Simulation summary

Cr2MnGeN in I4/mcm, No. 140 was studied in r2SCAN, where its volume per atom equals 12.0 Å³ per atom. TiAuZn2 in F-43m, No. 216 was studied in r2SCAN, where its volume per atom equals 15.3 Å³ per atom. Experimentally, NH4MnPO4·H2O (Pmn21) has a volume of 8.80 Å³/atom (2 K, diffraction). Within r²SCAN+U+rVV10, dittmarite-type NH4MnPO4·H2O is found to have a volume per atom of 8.7 Å³ per atom. Within r2SCAN, cesium cyanate (CsOCN) in Ima2, No. 46 is found to have a volume per atom of 21.4 Å³ per atom. Within r²SCAN+rVV10, Pd2VTe6 in C2/m, No. 12 is found to have a volume per atom of 25.5 Å³ per atom. Within r²SCAN+U, NiReF6 in R-3, No. 148 is found to have a volume per atom of 12.5 Å³ per atom. Within r2SCAN, LiPrHf2N4 in Cmcm, No. 63 is found to have a volume per atom of 12.2 Å³ per atom. Measurements on C4H4CoN2O6V2 (C2/c) find a volume of 10.98 Å³/atom (293 K, diffraction). C4H4CoN2O6V2 in C2/c, No. 15 was studied in r²SCAN+rVV10, where its volume per atom equals 10.6 Å³ per atom.